| Formula | Theory | Average volume per atom [Å^3/atom] | experiment |
|---|---|---|---|
| ThSi2-type USi2 | SCAN | 18 | volume = 18.14 Å³/atom (diffraction) |